Calculated properties

We ran GGA-PBEsol on MgCd3Zn2Se6 [P3m1] and found that its Debye temperature from elastic constants is 206.6 K.
We ran r²SCAN on NaLuTe2 [P6_3/mmc] and found that its Debye temperature from elastic constants is 167.2 K.
We ran GGA-PBEsol on ZnAl4As4Se [R3m] and found that its Debye temperature from elastic constants is 355.8 K.
We ran r²SCAN on RbIn2GaI4 [P2/m] and found that its Debye temperature from elastic constants is 112.5 K.
When InAl2Sb3 [Imm2] is calculated with SevenNet-0+D3(BJ) (machine-learned potential), the Debye temperature from elastic constants is 186.2 K.
When Lu6O6SeS2 [P-31m] is calculated with r²SCAN, the Debye temperature from elastic constants is 378.4 K.
We ran GGA-PBEsol on Co3PdGe4 [C2/m] and found that its Debye temperature from elastic constants is 396.1 K.
When Pt2NiSn [P4/mmm] is calculated with PET-OMat-S (machine-learned potential), the Debye temperature from elastic constants is 280.8 K.
We ran SevenNet-0 (machine-learned potential) on Mg2AgO6I [R3] (R3 site ordering, fraction of unlike pairs = 88%) and found that its Debye temperature from elastic constants is 374.2 K.
When Mg2Hg2ZnSe5 [Imm2] (using the Mg2Cd2ZnSe5 cell parameters) is calculated with GGA-PBEsol, the Debye temperature from elastic constants is 186.7 K.
In the lab, PdTe (P63/mmc) shows a Debye temperature of 213 K (NiAs-type hexagonal, single crystal, calorimetric, low-temperature specific heat). We ran r²SCAN on kotulskite (PdTe) [P63/mmc] and found that its Debye temperature from elastic constants is 177.5 K.
When Y2PdZn [P4/mmm] is calculated with GGA-PBEsol, the Debye temperature from elastic constants is 273.5 K.
We ran HSE on CrMn2AlB4 [Pmmm] and found that its Debye temperature from elastic constants is 988.2 K.
We ran GGA-PBEsol on SrIrNi [Imma] and found that its Debye temperature from elastic constants is 287.1 K.
We ran HSE03 on WC2 [R-3m] and found that its Debye temperature from elastic constants is 583.6 K.
When Cr3Pt4Cu [P4/mmm] is calculated with GGA-PBEsol (remark: not the ground state), the Debye temperature from elastic constants is 427.2 K.
In the lab, Nb (phase not stated) shows a Debye temperature of 275 K (low temperature limit). We ran PET-MAD-S 1.6 (machine-learned potential) on niobium metal [Fd-3m] and found that its Debye temperature from elastic constants is 292.8 K.
When SrAuO2 [R-3m] is calculated with GGA-PBEsol, the Debye temperature from elastic constants is 182.8 K.
We ran GGA-PBEsol on ScZrFeGe2 [C2/m] and found that its Debye temperature from elastic constants is 442.2 K.
We ran r²SCAN on Pd2AuSn [P4/mmm] and found that its Debye temperature from elastic constants is 212.2 K.
When RbKNaP [P63mc] is calculated with SOGGA, the Debye temperature from elastic constants is 219.9 K.
When Ga3Al3P4N2 [P3m1] is calculated with HSE, the Debye temperature from elastic constants is 521.6 K.
We ran r²SCAN on MgCd2Sc6Ga3 [C2/m] and found that its Debye temperature from elastic constants is 349.6 K.
When MnNiTe [R3m] is calculated with SevenNet-0 (machine-learned potential), the Debye temperature from elastic constants is 260.1 K.
When Cs6BiSbS6 [R3m] is calculated with GGA-PBEsol, the Debye temperature from elastic constants is 96.95 K.
When ULa2O6 [P-3m1] is calculated with GGA-PBEsol, the Debye temperature from elastic constants is 358.3 K.
We ran r²SCAN on InB4N5 [I-4] and found that its Debye temperature from elastic constants is 1103 K.
When NbRuCoAl [Pmmm] is calculated with GGA-PBEsol, the Debye temperature from elastic constants is 441.6 K.
When CaPdGa [P2_1/c] is calculated with r²SCAN, the Debye temperature from elastic constants is 268.9 K.
When Rb2YBiS4 [P2/m] is calculated with GGA-PBEsol, the Debye temperature from elastic constants is 263.1 K.
When MgMnRh2 [R-3m] is calculated with GGA-PBEsol, the Debye temperature from elastic constants is 410.6 K.
When GaAl4PAs4 [Imm2] is calculated with PET-OMAD-S (machine-learned potential), the Debye temperature from elastic constants is 367.8 K.